[PBEsol] Cr₃C₂ (0001) surface in R3̄c, 9.1 Å thick film: average nearest-neighbor distance ⟨dNN⟩ = 1.896 Å, film thickness (nucleus to nucleus) = 8.524 Å, smallest interatomic separation = 1.853 Å
[PET-MAD-S 1.6 (machine-learned potential)] Au₂Cu₃ in R3̄m: lowest q = 0 optical phonon frequency ν_opt (minus sign if imaginary) = 61.79 cm⁻¹
[r2SCAN+rVV10+SOC] Mg₆LaSc in P4/mmm: D(E) averaged from about 0.4 eV below to about 0.4 eV above EF = 0.506 states/eV per atom
[r2SCAN] TiTaMoAl (110) surface in P4mm, 11.5 Å thick film: surface energy σ = 2.35 J m-2
[r2SCAN] Ti₃Si₅C₈ in Pm: cell parameter a = 5.506 Å, cell parameter along the b axis = 3.164 Å, lattice parameter c = 10.43 Å
[PBEsol] AgCu₆ (112̄0) surface in R3̄, 6.8 Å thick film: calculated bandgap = 0.00 eV
[r2SCAN+rVV10] gamma′-Ni₃Al: D(E) averaged from about 0.4 eV below to about 0.4 eV above EF = 0.605 states/eV per atom, spin polarization near the Fermi level = -50.94 %, highest spin magnetic moment among all atomic sites = 0.349 μB [measured: ordered moment = 0.075 μB (cubic Cu3Au type (L1_2), for Ni, magnetisation)]
[r2SCAN] Y₆Co₃Pd₂AuC₃ in C2/m: D(E) averaged from about 0.4 eV below to about 0.4 eV above EF = 0.457 states/eV per atom, Y₂CoPdC–Y₂CoAuC mixing energy (P4/mmm endmembers as reference) = -1.355 meV/atom
[HISS] ZnMoN₂ (112̄0) surface in P6₃/mmc, 4.3 Å thick film: calculated bandgap = 0.93 eV
[rev-vdW-DF2] ZrOsAs (101̄0) surface in P6̄2m, 5.7 Å thick film (remark: doubtful: it includes the strain energy of another functional's geometry): surface energy σ = 2.19 J m-2
[BEEF-vdW] CsCl-type PdIn, lutetium at the indium position, sublattice concentration 1/16 (remark: doubtful: it includes the strain energy of another functional's geometry): substitution energy E_sub = -1.30 eV
[PBEsol+D3(BJ)] B₃P₂As in P3m1, neutral vacancy on the boron sublattice (next to 1 As and 3 P), 24-site supercell, all Δμ = 0 relative to the elemental phases (remark: doubtful: it includes the strain energy of another functional's geometry): defect formation energy = 3.34 eV
[r2SCAN+D3(BJ)-ATM] thortveitite-type In₂Si₂O₇, hydrogen at the oxygen position (site 3 of 3), sublattice concentration 1/28: calculated widest band gap in the vicinity of the Fermi level = 3.510 eV, calculated energy gap between occupied and unoccupied states = 0.000 eV
[r2SCAN+SOC] La₂Sb (101) surface in P4/nmm, 16.4 Å thick film: D(E) averaged from about 0.2 eV below to about 0.2 eV above EF = 1.185 states/eV per atom
[PBEsol] Fe₄Zn₃, (001) film, ~10 Å thick ({100} of the parent cubic lattice), outermost Zn replaced by In: net magnetic moment μ = 1.21 μ_B/atom
[PBEsol] SnGeTeS3 in P1: heat of formation = -0.25 eV/atom
[r2SCAN] Ag₄Cu₄PO₅ in C2, dopants on nearby sites: spin polarization near the Fermi level = -11.48 %, highest spin magnetic moment among all atomic sites = 0.619 μB
[PBEsol] La₂Ru₃Ni in R3̄m: D(E) averaged from about 0.4 eV below to about 0.4 eV above EF = 0.946 states/eV per atom
[LDA] Sn₂Se₃ in R3̄m, sheet, 3-layer-thick film: work function = 5.27 eV
[PBEsol] V2W in P63/mmc, (10-10) surface, 8.5 Å film: calculated bandgap = 0.00 eV
[HSEsol+SOC] V₅Ge (010) surface in Cmmm, 6.1 Å thick film (remark: doubtful: it includes the strain energy of another functional's geometry): surface energy σ = 3.61 J m-2
[r2SCAN] Mg₅YPt in Cmcm: D(E) averaged from about 0.4 eV below to about 0.4 eV above EF = 0.452 states/eV per atom
[HSE06] VNbCSn in P3̄m1: D(E) averaged from about 0.4 eV below to about 0.4 eV above EF = 0.440 states/eV per atom
[HSE06] IrRhZnSn in F-43m, (110) surface, 6.6 Å film: D(E) averaged from about 0.2 eV below to about 0.2 eV above EF = 0.408 states/eV per atom